Zn2Ga3AlO8 (R-3m) | DFT-LDA | mean electron effective mass 0.27 m_e
orthorhombic AlGa₂N₂P (Imm2), +1.5% isotropic strain within the (100) plane | HSE | lattice constant a 3.361 Å | lattice constant b 10.28 Å | lattice constant c 4.861 Å | density 4.457 g/cm³ | mean distance to the nearest neighbour 2.008 Å | shortest distance from Ga to its first shell of neighbours 1.985 Å
GaPSe4 (P-42c) | rVV10 | volume 28 Å³/atom
cubic ordered Mg₂Si₀.₅Ge₀.₅O₄ (F4̄3m) | MACE-MPA-0 (machine-learned potential) | volume 10 Å³/atom
cubic RuHfK₂O₆ (Fm3̄m) | rev-vdW-DF2+SOC | density of states within about 0.2 eV of the Fermi level 0.499 states/eV per atom | largest spin moment on one atom 0.003 μB
Sr8IrRu3 (Pm-3m) | r²SCAN | density 5.283 g/cm³ | mean distance to the nearest neighbour 3.125 Å | lattice constant a 7.218 Å | mean distance from Ir to its 8 nearest neighbours 3.125 Å | mean distance from Ru to its 8 nearest neighbours 3.126 Å
orthorhombic VTiGe₄ (F222) | HSE | lowest optical phonon at the zone centre (negative if imaginary) 94.13 cm⁻¹
3R-MoS2 (R3m), +2% uniaxial strain along [1-100], other dimensions held | rVV10 | energy relative to the unstrained cell 4.278 meV/atom | uniaxial stress, positive in tension 3.902 GPa
NaCl-type gallium monotelluride, [001], [110] shear strain component = +6.75% | DFT-LDA (remark: doubtful) | energy relative to the unstrained cell 7.262 meV/atom
Ca2ZnCd3Ga2Al2 (C2), +1.5% shear strain between [001] and [010] | HSE | computed band gap 0.0 eV
monoclinic ordered ZnSe₀.₂₅S₀.₅Te₀.₂₅ (Cm), uniaxial ε_[100] = +3.6%, ε_⊥ = 0 | PET-OMat-S (machine-learned potential) | lowest optical phonon at the zone centre (negative if imaginary) 49.79 cm⁻¹
monoclinic GaBP₂ (Cm) | GAM | hole mass (harmonic mean over directions) 0.370 m_e | energy of mixing from BP and GaP in the P63mc structure 269.6 meV/atom
orthorhombic Al₂RuY (Cmcm) | HSE12s | density of states within about 0.2 eV of the Fermi level 0.562 states/eV per atom
Sn2V2CGe3 (Pmm2) | AM05 | density of states within about 0.2 eV of the Fermi level 0.706 states/eV per atom | largest spin moment on one atom 0.002 μB
Be2Pb2BiSb3 (C2) | HISS | computed band gap 0.0 eV
monoclinic Ga₄Pd₄NbZr₃ (Cm) | PET-OMat-S (machine-learned potential) | formation energy -0.6 eV/atom
Cr3Si-type PtMo₃ | r²SCAN | volume 16 Å³/atom; vs experiment: volume 15.50 Å³/atom (diffraction)
cubic TiPbF₆ (Fm3̄m), under uniaxial strain of +1.5% in the [001] direction | GGA-PBEsol | energy relative to the unstrained cell 1.706 meV/atom | uniaxial stress, positive in tension 1.740 GPa
orthorhombic B₃N₂P (C222), under 1.5 GPa | HSE | computed band gap 2.4 eV
tetragonal In₃AuZr₄ (P4/mmm) | r²SCAN | phonon-limited resistivity at 300 K 25 μΩ cm
hexagonal Ga₂NiZr₆ (P6̄2m), under 2 GPa | OFR2 | volume 19 Å³/atom
monoclinic HgCu₂GeS₂Te₂ (C2), +2% isotropic strain within the (010) plane | GGA-PBEsol (remark: without LO-TO splitting) | highest zone-center phonon frequency 319 cm-1
tetragonal Ga₂MnBaGe (P4/mmm), (100) plane strained biaxially by +2.4%, remaining dimensions unchanged | GGA-PBEsol | lowest optical phonon at the zone centre (negative if imaginary) 94.55 cm⁻¹
tetragonal ZnSr₃O₄ (I4̄2m) | r²SCAN | hole mass (harmonic mean over directions) 3.770 m_e